crystal, symmetry, system, functional, remark, result, observed
AuCaSnZn2, I4mm, on the lattice of CaAuZn2Ge, DFT-HSE06, -, theoretical VBM–CBM gap 0.00 eV, -
AuNb3, P4/mmm, -, DFT-HSE06, -, V/N 17.7 Å³ per atom, AuNb3 (Pm-3n): volume = 17.73 Å³/atom (diffraction)
F6Na2Te, P-31m, -, DFT-HSE06, -, theoretical Eg^dir 5.452 eV, -
LaAuSTe, R-3m, -, r2SCAN+D3(BJ), without LO-TO splitting, ω_max(Γ) 251 1/cm, -
Mg3N3Ta, Cmcm, -2% biaxial strain in the (100) plane, DFT-PBEsol, -, lowest q = 0 optical phonon frequency ν_opt (minus sign if imaginary) -25.50 1/cm, -
CuPSe, Pnma, -, PET-OMAD-S (machine-learned potential), -, lowest q = 0 optical phonon frequency ν_opt (minus sign if imaginary) 40.20 1/cm, -
Zr2WSi2, P4/mbm, -, PET-OMat-S (machine-learned potential), without LO-TO splitting, ω_max(Γ) 435 1/cm, -
ordered Ba0.8Ca0.2O, I4/m, -, DFT-r2SCAN, -, ⟨ε∞⟩ 3.874; directionally averaged long-wavelength refractive index 1.968; ne − no 0.003, -
BrCl5Cs2Ge2, Cm, -, DFT-r2SCAN, -, lowest q = 0 optical phonon frequency ν_opt (minus sign if imaginary) -119.0 1/cm; ⟨ε∞⟩ 3.477; directionally averaged long-wavelength refractive index 1.865, -
V6Ge2P, P-62m, -, DFT-r2SCAN, -, cell parameter a 6.661 Å; c lattice constant 3.127 Å; calculated density 6.660 g cm⁻³; nearest-neighbor distance averaged over all atoms 2.424 Å, -
B8 magnesium telluride, -, +1.5% biaxial strain in the (0001) plane, DFT-HSE06, -, theoretical Eg^dir 2.329 eV, unstrained MgTe (F-43m): band gap = 3.6 eV
Zr3Co6Al2In, Immm, -, PET-OMat-S (machine-learned potential), -, "speed of sound (shear waves, polycrystal) 3.186 km s⁻¹; Debye temperature (elastic) 433.9 K", -
Hf3NbC2Si2, P3m1, -, DFT-PBEsol, -, lowest q = 0 optical phonon frequency ν_opt (minus sign if imaginary) 71.99 1/cm; phonon-limited basal-plane resistivity at 300 K 30.89 μΩ cm; 300 K lattice-scattering resistivity along c 46.44 μΩ cm; electron-phonon coupling parameter 0.595; conduction-electron mean free path at 300 K 4.442 nm, -
Ba2O8Sn3, C2/m, -0.75% biaxial strain in the (001) plane, SevenNet-l3i5 (machine-learned potential), -, V/N 16.8 Å³ per atom, -
CaCu3Mg2, P4/mmm, -, HSE12, -, V/N 18.3 Å³ per atom, -
Sr4As2ClBr, P2/m, -, r2SCAN+D4, doubtful: it includes the strain energy of another functional's geometry, formation energy -1.94 eV atom⁻¹, -